With DFT-PBEsol, we obtain for CoPSe in P21/c (at 3 GPa) a mean atomic volume of 14.2 Å^3/atom.
Calculations on copper(II) hexafluorozirconate (CuZrF6) in R-3, no. 148 with DFT-r2SCAN yield a mean atomic volume of 14.0 Å^3/atom.
Calculations on ordered InGaSn0.5Ge0.5S3 in Amm2, no. 38 with PET-OMat-S (machine-learned potential) yield a mean atomic volume of 21.6 Å^3/atom.
With DFT-PBEsol, we obtain for TaW3Pt2 in Cmmm, no. 65 a mean atomic volume of 15.6 Å^3/atom.
With rigid-ion Morse (force field), we obtain for MgSiO3 post-perovskite in Cmcm (-3% biaxial strain in the (001) plane) a mean atomic volume of 8.4 Å^3/atom. As measured, unstrained MgSiO3 (Pbca) has a volume of 10.42 Å³/atom (diffraction).
With DFT-PBEsol, we obtain for ordered Zn0.5Hg0.5S0.25Se0.75 in P3m1, no. 156 a mean atomic volume of 24.7 Å^3/atom.
Calculations on ordered PbZnSe0.5Te1.5 in Pmm2, no. 25 with PET-MAD-S 1.6 (machine-learned potential) yield a mean atomic volume of 28.1 Å^3/atom.
Calculations on LaCoZn6 in P4/mmm, no. 123 with HSE03 (remark: not the ground state) yield a mean atomic volume of 18.8 Å^3/atom.
With vdW-DF3-opt1, we obtain for Ta2GaC in R-3m, no. 166 a mean atomic volume of 14.2 Å^3/atom.
Calculations on Ag7Ni2Sn2Sb in P-3m1, no. 164 (at a pressure of 12 GPa) with PET-OMat-S (machine-learned potential) yield a mean atomic volume of 16.3 Å^3/atom.
Calculations on Zr2Ti3Ge4 in P2_1/c, no. 14 ((001) plane strained biaxially by +0.8%) with DFT-r2SCAN yield a mean atomic volume of 17.3 Å^3/atom.
Calculations on C6H10Cl4N4Sn in P-1, no. 2 (at a pressure of 1.5 GPa) with rVV10 yield a mean atomic volume of 12.3 Å^3/atom.
Calculations on C5H10N10O2 in P-1, no. 2 (at a pressure of 0.5 GPa) with rVV10 (remark: doubtful: the cell isn't fully relaxed) yield a mean atomic volume of 9.8 Å^3/atom. In experiments on C5H10N10O2 (P-1) at ambient pressure, the volume is 10.41 Å³/atom (100 K, diffraction).
Calculations on SbAlPAs in R3m with rev-vdW-DF2 yield a mean atomic volume of 24.4 Å^3/atom.
With SG4, we obtain for WSi8 in I4/mmm a mean atomic volume of 13.6 Å^3/atom.
With DFT-PBEsol, we obtain for U2Ni3Al in P63/mmc (+1.6% uniaxial strain along [11-20]) a mean atomic volume of 14.6 Å^3/atom.
With revTPSS, we obtain for Hf4Si2CN in P-3m1, no. 164 a mean atomic volume of 14.9 Å^3/atom.
Calculations on Na2MgHgF6 in R3 (R3 order with 50% unlike pairs) with DFT-HSE06 yield a mean atomic volume of 13.4 Å^3/atom.
Calculations on C6I2N4S2 in P2_1/c, no. 14 (at a pressure of 6 GPa) with rVV10 yield a mean atomic volume of 14.3 Å^3/atom.
Calculations on Mg3S2Te in P-3m1 with DFT-PBEsol yield a mean atomic volume of 20.0 Å^3/atom.
Calculations on stannous oxide (SnO) in Pnma, no. 62 with r2SCAN+rVV10 yield a mean atomic volume of 19.1 Å^3/atom. Measurements on SnO (P4/nmm) find a volume of 17.46 Å³/atom (diffraction).
With CHGNet 0.3.0 (machine-learned potential), we obtain for Ba3Zn2O5 in Immm a mean atomic volume of 17.4 Å^3/atom.
With DFT-HSE06, we obtain for ordered Zn0.75Hg0.25Se in Fmm2, no. 42 (Aem2 ordering) a mean atomic volume of 24.6 Å^3/atom.
Calculations on Ca4SbBr5 in C2/m with DFT-HSE06 yield a mean atomic volume of 34.3 Å^3/atom.